DFT results

Formula; Symmetry; System; Theory; Calculated smallest direct gap [eV]; experiment
GaP; F-43m; on the lattice of GaAs; GW (G₀W₀@PBE); 1.133; unstrained GaP (zincblende, F-43m): smallest direct gap = 2.78 eV (300 K, at zone centre)
MgAl2SnO6; R32; -; PBE; 1.520; -
PbTiO2S; Pmm2; -; revPBE; 0.966; -
InGaAl2N4; P3m1; +2% (0001) biaxial strain; GW (G₀W₀@PBE); 2.160; -
CdZnS2; P-4m2; +2.25% (001) biaxial strain, out-of-plane dimension fixed; HSE06@PBE; 2.380; -
WMoS4; Pmma; -; GW (G₀W₀@PBE); 1.857; WMoS4 (alloy, P63/mmc): smallest direct gap = 1.85 eV (photoluminescence)
Pb5S2Te3; I4/mmm; -; HSEsol; 0.574; -
Ge2SbScS5; P3m1; -; r2SCAN; 0.916; -
ScCu2InO4; C2/m; -; HSE06; 2.725; -
NaLaSn2O6; I-42m; -; HSE06; 3.634; -
HfSiO4; Cmmm; at 6 GPa; GLLB-SC; 4.550; -
HgZnSe2; P3m1; -; HSE06; 0.365; -